DFT results

crystal, symmetry, case, expt., theory, remark, result
BaSbAs, "Cmmm, orthorhombic", 4.5 GPa, -, PBEsol+D3(BJ), doubtful, density of states within about 0.2 eV of the Fermi energy 0.303 states/eV per atom
Ag-Ti compound AgTi4, "I4/mmm, tetragonal", +1.5% [100]/[001] shear strain, -, PET-OMat-S (machine-learned potential), -, lowest q = 0 optical phonon frequency ν_opt (minus sign if imaginary) 91.94 1/cm
Pb3Zn2Te5 (lead zinc telluride), "I-4m2, tetragonal", -, -, r²SCAN, -, calculated band gap E_g 0.48 eV
BaSnWO6 (barium tin tungsten oxide), "P312, trigonal", -, -, HSE, -, electron effective mass 0.70 m_e
Co-Tl-Al compound Co3TlAl2, "P4/mmm, tetragonal", -, -, HSE, -, volume per atom 12.6 Å³ per atom
Ru3Ir, P-6m2, -, -, DFT-LDA, -, volume per atom 13.2 Å³ per atom
Zn2C (zinc carbide), "P63/mmc, hexagonal", -, -, HSE, -, calculated band gap E_g 0.00 eV
Hf-Ni-Pt compound HfNi4Pt, "F-43m, cubic", -, -, GGA-PBEsol, -, Poisson's ratio (Hill) 0.295; longitudinal sound speed in the polycrystalline material 5.287 km/s; transverse wave speed c_T in a polycrystalline solid 2.849 km/s; Debye temperature from elastic constants 409.2 K
Hg2MnZnS2Se2, "P1, triclinic", "+3% (001) biaxial strain, out-of-plane dimension fixed", -, r2SCAN+rVV10, -, calculated band gap E_g 0.61 eV
MgCdZn2O4, Pmm2, -, -, PET-OMAD-S+D3(BJ) (machine-learned potential), -, bulk elastic modulus 130 GPa
HfSnS2Te2, P3m1, -, -, r2SCAN+D3(BJ), -, formation energy from the elements -0.84 eV atom⁻¹
wurtzite CdSe, -, 0.5 GPa, "CdSe (hexagonal, P63mc) at ambient pressure: band gap 1.75 eV", TASK, -, calculated E_g^dir 2.039 eV
Li3Au3HF5, "Cm, monoclinic", -, -, SevenNet-l3i5+D3(BJ) (machine-learned potential), -, bulk elastic modulus 65 GPa
epsilon-InSe, P-6m2, -1% uniaxial strain along [0001], "unstrained InSe (P-6m2): band gap 1.31 eV (4 K, near-band-edge photoluminescence peak)", M06-HF, -, calculated band gap E_g 5.80 eV
In2MnZnF6, Fm-3m, -2% biaxial strain in the (110) plane, -, PBEsol+SOC, -, total magnetic moment per atom 0.50 Bohr magnetons per atom
Rb2SiP2, "Ibam, orthorhombic", -, -, MACE-MPA-0 (machine-learned potential), without LO-TO splitting, highest optical phonon frequency at Γ 423 1/cm